Calculated properties

With r2SCAN+rVV10, we obtain for gray tin (tin) (spin-paired calculation) a formation enthalpy of 0.00 eV/atom. Experiment gives Sn (grey tin, Fd-3m) a formation enthalpy of -2.09 kJ/mol, or -0.0217 eV/atom (298 K, relative to white tin). With r²SCAN, we obtain for Ni$_5$Cu$_3$ [R$\bar{3}$m] a bulk modulus B$_0$ of 196 GPa. Calculations on CaHfSi$_2$O$_7$ [C2] with HSE06 yield a volume of 12.3 A^3/atom. With r²SCAN, we obtain for Bi$_6$CoO$_{12}$ [P$\bar{1}$] a calculated density of 8.83 g/cm^3, an E$_{hull}$ (compound itself excluded from the hull) of 95 meV per atom and a cohesive energy of 3.88 eV/atom. With r²SCAN, we obtain for Mg$_{14}$GaAl [P$\bar{6}$m2] an elongation of the Wulff polyhedron of 1, a flatness of the equilibrium crystal habit of 1.11, a weighted surface energy of the Wulff shape of 0.67 J/m², a formation energy of a 5-nanometer particle of 0.112 eV/atom, an equilibrium morphology sphericity of 0.93 and a proportion of the equilibrium crystal habit covered by {0001} faces of 22.7 %. With r²SCAN, we obtain for MgZn2-type ZrFe$_2$ a formation enthalpy of -0.20 eV/atom. When ZrFe2 (Fd-3m) is measured, the formation enthalpy is -75 kJ/mol, or -0.2591 eV/atom (298.15 K, value recommended from a review of earlier thermodynamic measurements). Calculations on Ti$_3$Ir$_3$Al$_2$(01$\bar{1}$8) [R3m] with r²SCAN yield a surface energy γ of 2.25 J/m². Calculations on the v$_\text{O}^{0}$ defect in monoclinic ferric arsenate [P2$_1$/c] (oxygen-rich environment) with r2SCAN+U yield a formation energy E$_f$ of 2.55 eV. With r²SCAN, we obtain for In$_2$TeSe$_4$(100) [I4/m] a surface energy γ of 0.23 J/m². With r2SCAN+rVV10, we obtain for the (101) surface of Rh9Te16 [P2/m] a surface energy γ of 0.50 J/m². With the study of adsorption in HSE06 (starting from r2SCAN's structures), we obtain for orthorhombic lanthanum tantalate(010) an adsorption energy E$_{ads}$ of OH calculated with the HSE06 hybrid functional of 2.28 eV. With r²SCAN, we obtain for LaTiN$_2$ [P4/nmm] a calculated density of 6.21 g/cm^3, an E$_{hull}$ (compound itself excluded from the hull) of 56 meV per atom, a cohesive energy of 6.23 eV/atom and a density of states at the Fermi level of 0.33 per eV per atom. With HSE06, we obtain for Ba$_3$Sn$_2$ [R$\bar{3}$] a calculated density of 4.76 g/cm^3 and an E$_{hull}$ (compound itself excluded from the hull) of 68 meV per atom. Calculations on Sc$_3$Se(010) [Cmcm] with r²SCAN yield an E$_{vac}$ − E$_F$ of 3.49 eV. Calculations on Y$_6$GaSe$_5$(131) [C2/m] with r2SCAN+rVV10 yield an E$_{vac}$ − E$_F$ of 2.84 eV. With r²SCAN, we obtain for Dy$_5$Zn$_3$ [I4/mcm] (slab: large) a hydrogen adsorption energy calculated with the r²SCAN functional of -1.18 eV.